UAuGa (P6_3/mmc, no. 194) | SevenNet-0 (machine-learned potential) | volume 19.8 Å³ per atom
Hf5Ir (C2/m), on the lattice of Ta5Ir | rev-vdW-DF2 | density of states within about 0.2 eV of the Fermi level 1.149 states/eV per atom
Ca4SbBr5 (C2/m, no. 12) | r2SCAN meta-GGA | hole mass (harmonic mean over directions) 0.578 m_e
Ba2ScBiN6 (P4/mmm, no. 123), +1.6% [110] uniaxial strain | HISS | density of states within about 0.2 eV of the Fermi level 0.562 states/eV per atom | energy relative to the unstrained cell -1.634 meV/atom | uniaxial stress, positive in tension -1.378 GPa
ZrTaSi (P-62m) | DFT (PBEsol) | lowest optical phonon at the zone centre (negative if imaginary) -59.66 cm⁻¹
Ta4VB6 (Cmmm) | DFT (PBEsol) | formation energy -0.81 eV per atom
BaGa2Se2Te2 (Cccm, no. 66) | DFT (PBEsol) | transverse speed of sound in a polycrystal 1.726 km/s | elastic Debye temperature 181.1 K
ordered HgSe0.5Te0.5 (Cm, no. 8) | r2SCAN meta-GGA | mean distance from the Hg site to its 4 nearest neighbours 2.767 Å
Pb5S3SeTe (R3m, no. 160) | r2SCAN meta-GGA | formation energy -0.63 eV per atom
TiNb9 (P4/mmm, no. 123) | WC | density of states within about 0.2 eV of the Fermi level 1.652 states/eV per atom
NiTa3Nb2Ru6 (P4mm, no. 99) | HSE06 hybrid DFT | density of states within about 0.4 eV of the Fermi level 0.420 states/eV per atom
Au5In (R32) | r2SCAN+rVV10 (remark: doubtful: it includes the strain energy of another functional's geometry) | formation energy -0.10 eV per atom
Mg2HgZnS4 (Cm) | r2SCAN meta-GGA | median energy of the optical transitions 6.603 eV
Ag2Al (Cmmm, no. 65), +0.5% [010] uniaxial strain | DFT (PBEsol) | volume 16.1 Å³ per atom
HNiTe2 (Pmn21) | LAK | reflectance at 589 nm 42.98 % | refractive index at 589 nm 2.560 | refractive index at 193 nm 1.879 | extinction coefficient at 193 nm 1.423
CoNiGeSi (Pm, no. 6) | MACE-MPA-0 (machine-learned potential) | formation energy -0.41 eV per atom
Zr2Co3Ni (R-3m, no. 166), (10-10) plane strained biaxially by +1.5% | DFT (PBEsol) | volume 13.4 Å³ per atom
Cs2BaGe2Te4 (C2/m, no. 12) | DFT (PBEsol) (remark: doubtful) | hole mass (harmonic mean over directions) 0.629 m_e
Sc2FeAl4Ge2 (I4/mmm, no. 139) | MACE-MPA-0 (machine-learned potential) | bulk modulus 98 GPa
Fe3RhSi4 (R3, no. 146) | DFT-LDA | net magnetic moment 0.14 μB per atom
Ta2Zr2S6TeSe (Cm, no. 8) | HSE06 hybrid DFT | formation energy -1.29 eV per atom
Ca2MgAuN (P4/mmm), on the lattice of Ca2MgZnN | HSE06 hybrid DFT | density of states within about 0.2 eV of the Fermi level 0.412 states/eV per atom | shear modulus (Hill average) 30.14 GPa | Young's modulus (Hill average) 76.66 GPa | elastic constant C11 101.2 GPa | elastic constant C12 21.50 GPa | elastic constant C13 36.38 GPa
Mn2P2O7 (P21/c) | r2SCAN meta-GGA | density 3.776 g/cm³ | mean distance to the nearest neighbour 1.635 Å | lattice constant a 4.540 Å | lattice constant b 10.28 Å | lattice constant c 5.389 Å | β of the conventional cell 97.12 ° [observed: Mn2P2O7 (monoclinic, C2/m): density = 3.71 g/cm³ (298 K)]
CaCo2P2 (I4/mmm, no. 139) | r2SCAN meta-GGA | formation energy -0.86 eV per atom
NaIn3Sb2Te2 (P-4m2, no. 115) | r2SCAN meta-GGA | hole mass (harmonic mean over directions) 0.190 m_e
SrCaCuO2F2 (Cmcm, no. 63) | DFT (PBEsol) | formation energy -2.70 eV per atom
Mg2NiCd (Fm-3m, no. 225), using the Mg2NiCu cell parameters | DFT-LDA (remark: doubtful) | shear modulus (Hill average) 44.81 GPa | Young's modulus (Hill average) 122.5 GPa | Poisson's ratio (Hill average) 0.367
SnCdTeSe (P4/mmm, no. 123), at 1 gigapascals | DFT (PBEsol) | density of states within about 0.2 eV of the Fermi level 0.183 states/eV per atom | mean Fermi velocity 7.680 10⁵ m/s
Ca2AlBiO6 (I4/m, no. 87) | WC (remark: doubtful) | hole mass (harmonic mean over directions) 1.825 m_e
AgMnS2 (R3m, no. 160) | DFT (PBEsol) | density 5.862 g/cm³ | mean distance to the nearest neighbour 2.318 Å | lattice constant a 3.284 Å | lattice constant c 20.65 Å | mean distance from the S site to its first shell of neighbours 2.422 Å
Cu2Ag (I4/mmm), on the lattice of Pd2Ag | DFT (PBEsol) | elastic constant C13 44.30 GPa | elastic constant C33 71.82 GPa | elastic constant C44 28.81 GPa | Poisson's ratio (Hill average) 0.319 | longitudinal speed of sound in a polycrystal 3.321 km/s | transverse speed of sound in a polycrystal 1.713 km/s
body-centered cubic Na | DFT-LDA | volume 33.3 Å³ per atom [observed: volume = 37.98 Å³/atom (78 K, diffraction)]